Computed values

Formula & Symmetry & Case & Functional & Remark & Result & experiment \\
\hline
rocksalt TlBr & Fm$\bar{3}$m, No. 225 & - & PBEsol & - & average volume per atom 35.1 Å3/atom & TlBr (Pm-3m): volume = 31.52 Å³/atom (diffraction) \\
SiC & P3m1 & at 5 GPa & Tersoff (force field) & - & average volume per atom 9.9 Å3/atom & SiC (R3m) at ambient pressure: volume = 10.36 Å³/atom (diffraction) \\
tetragonal perovskite PbTiO$_3$ & - & under biaxial strain of +0.8% in the (001) plane & optB88-vdW & - & strain-induced change in total energy 0.766 meV atom⁻¹; ⟨σ$_∥$⟩ (tension positive) 1.417 GPa & - \\
ordered Zr$_{0.5}$Ti$_{0.5}$N & P4/nmm, No. 129 & SL with (m, n) = (2, 2) & PBEsol & - & DOS within ~0.4 eV of E$_F$ 0.382 states/eV per atom & - \\
wurtzite ZnS & - & at 5 GPa & PBEsol & - & C$_{13}$ 67.61 GPa; C$_{33}$ 173.4 GPa; C$_{44}$ 26.75 GPa; VRH Poisson's ratio 0.352; longitudinal wave velocity of the polycrystalline aggregate 5.676 km s⁻¹; polycrystalline transverse sound velocity 2.709 km s⁻¹ & ZnS (P63mc) at ambient pressure: C13 = 50.9 GPa, C33 = 140 GPa (single crystal, ultrasonic), C44 = 29 GPa (single crystal, ultrasonic), Poisson's ratio = 0.31 (single crystal); ZnS (sphalerite, F-43m) at ambient pressure: longitudinal speed of sound = 5.38 km/s (isotropic polycrystalline average), transverse speed of sound = 2.56 km/s \\
half-Heusler VFeSb & - & - & r2SCAN & - & heat of formation -0.13 eV/atom & - \\
Al4As3P & P-43m & - & PET-OMat-S (machine-learned potential) & - & VRH shear modulus G 41.16 GPa; isotropic Young's modulus in the Voigt–Reuss–Hill (VRH) scheme 103.4 GPa; ω$_{max}$(Γ) of the simulation cell 385.6 cm-1; ΔH$_{mix}$ relative to AlP (F$\bar{4}$3m) and AlAs (F$\bar{4}$3m) 4.990 meV atom⁻¹; VRH Poisson's ratio 0.256; empirically predicted hardness H$_V$ 6.215 GPa & - \\
L12 ScAl$_3$ & - & - & PBEsol & - & DOS within ~0.2 eV of E$_F$ 0.313 states/eV per atom; Fermi-surface average of v$_F$ 7.582 10⁵ m/s; VRH shear modulus G 73.79 GPa; isotropic Young's modulus in the Voigt–Reuss–Hill (VRH) scheme 174.7 GPa; C$_{11}$ 186.0 GPa; C$_{12}$ 44.90 GPa & shear modulus = 68 GPa (L1_2, 298 K), Young's modulus = 166 GPa (L1_2, 298 K) \\
cubic SrF$_2$ & - & - & r2SCAN+rVV10 & - & VRH Poisson's ratio 0.302; longitudinal wave velocity of the polycrystalline aggregate 5.384 km s⁻¹; polycrystalline transverse sound velocity 2.868 km s⁻¹; elastic Debye temperature θ$_D$ 378.2 K & Poisson's ratio = 0.29, longitudinal speed of sound = 5.228 km/s (260 K, Hill average of single-crystal elastic constants), transverse speed of sound = 2.844 km/s (fluorite, 300 K, Hill average of single-crystal constants, ultrasonic pulse), Debye temperature = 378 K (cubic, single crystal) \\
ZnO & F-43m & +2.25% biaxial strain in the (001) plane & PET-MAD-S 1.6+D3(BJ) (machine-learned potential) & - & average volume per atom 11.7 Å3/atom & unstrained ZnO (P63mc): volume = 11.90 Å³/atom (298 K, diffraction) \\
BeZnS$_2$ & P3m1, No. 156 & +2% uniaxial deformation along [0001] & PBEsol & - & longitudinal wave velocity of the polycrystalline aggregate 6.421 km s⁻¹; polycrystalline transverse sound velocity 3.626 km s⁻¹; elastic Debye temperature θ$_D$ 468.4 K & - \\
CdZn2SSe2 & I-4m2 & - & PBEsol & - & average volume per atom 23.1 Å3/atom & - \\
rock-salt CsBr & Fm-3m & - & GW (G0W0 from PBE) & - & calculated lowest direct band-gap energy E$_{dir}$ 6.977 eV & CsBr (Pm-3m): band gap = 7.3 eV \\
AgScS2 & R-3m & - & MACE-MPA-0 (machine-learned potential) & - & C$_{11}$ 119.8 GPa; C$_{12}$ 51.84 GPa; C$_{13}$ 50.32 GPa; C$_{33}$ 74.64 GPa; C$_{44}$ -9.15 GPa & - \\
ordered Hf$_{0.5}$Zr$_{0.5}$C & P4/nmm, No. 129 & - & r2SCAN & - & average volume per atom 12.8 Å3/atom & - \\
InBPSb & P3m1, No. 156 & - & LDA & doubtful: the gap is so narrow that the bands may be inverted & m$_e$* 0.27 m_0 & - \\